As measured, VS (Pnma) has a = 5.854, b = 3.31, c = 5.825 Å (diffraction, on the paper's own axes). As measured, VS (phase not stated) has a density of 4.89 g/cm³ (specific gravity).
Task: estimate the r²SCAN result for MnP-type vanadium monosulfide.
Answer: lattice constant a 5.848 Å, lattice constant b 3.215 Å, lattice constant c 5.759 Å, density 5.092 g/cm³, mean distance to the nearest neighbour 2.323 Å and shortest distance from V to another atom 2.323 Å

In the lab, LiCrS2 (ordered NiAs type, P-3m1) shows a density of 3.26 g/cm³ (X-ray density, X-ray diffraction).
Task: estimate the GGA-PBEsol result for monoclinic LiCrS2 in No. 12.
Answer: lattice constant a 5.827 Å, lattice constant b 3.447 Å, lattice constant c 5.985 Å, density 3.399 g/cm³, mean distance to the nearest neighbour 2.423 Å and β of the conventional cell 90.43 °